First-principles data

formula  symmetry  system  experiment  method  result
orthorhombic Sr2Ni10H  Cmmm  -  -  phonons alone in PBEsol, with the spins held in order, at 300 K  mean free path of conduction electrons at room temperature limited by lattice vibrations alone 5.51 nm; intrinsic (phonon-limited) resistivity ρ at room temperature 38.07 μΩ cm
wurtsalt ZnZrN2  -  -  -  PBEsol, with HSE06's band energies  hole weighted mobility μ_w (mobility × DOS mass^(3/2)) 83 cm² V⁻¹ s⁻¹; basal-plane hole mobility (tetragonal, trigonal or hexagonal crystal) 140 cm² V⁻¹ s⁻¹
SrZnOS  Cmcm  -  -  HSE06  calculated band gap 3.6 eV
zinc-blende CdTe  -  -  volume = 34.01 Å³/atom (diffraction)  r2SCAN  cell volume per atom 35 Å3/atom
trigonal ordered GaSe0.5S0.5  P-3m1  -  -  r²SCAN+D4  wavenumber of the lowest optical phonon at the Γ point 19 cm⁻¹; highest optical phonon frequency for q → 0 including the nonanalytic term 343 cm⁻¹; largest principal static dielectric constant 9.86
tetragonal Ba5Bi3O  I4/mcm  -  -  r²SCAN+rVV10  cell volume per atom 38 Å3/atom
triclinic PdV2O6  P-1  temperature: 300  -  r²SCAN+U  κ_L along c at room temperature (r2SCAN+U, phonon BTE) 5.40 W/(m K)
cubic Y2C3  I-43d  -  density = 5.09 g/cm³ (Pu2C3 type, X-ray density; prepared at 70 kbar, 1300 C, X-ray diffraction)  r2SCAN  ρ 5.07 g cm⁻³; formation energy ΔE_cp relative to the most competing phases 73 meV/atom; E_coh 6.61 eV/atom; total density of states (TDOS) at E_F 0.24 per eV per atom
Ta4AlC3 MAX phase  -  -  -  r2SCAN  current spin polarization P (majority minus minority) 0.00 %; smallest principal value of the plasma frequency tensor 3.19 eV; maximum plasma frequency over all directions 3.73 eV; resistivity–mean free path product 17.6 10⁻¹⁶ Ω m²; ρ × λ (best axis) 16.0 10⁻¹⁶ Ω m²; (ρλ)_max (worst axis) 21.8 10⁻¹⁶ Ω m²
HfZr3C2  P-3m1  -  -  r2SCAN  formation energy from the elements -0.7 eV/atom
trigonal RbK2TbV2O8  P-3m1  -  -  r2SCAN  formation energy from the elements -2.8 eV/atom
monoclinic Ca5Cu2  C2/c  -  -  r2SCAN  ρ 2.49 g cm⁻³; formation energy ΔE_cp relative to the most competing phases 33 meV/atom; E_coh 2.64 eV/atom; total density of states (TDOS) at E_F 0.82 per eV per atom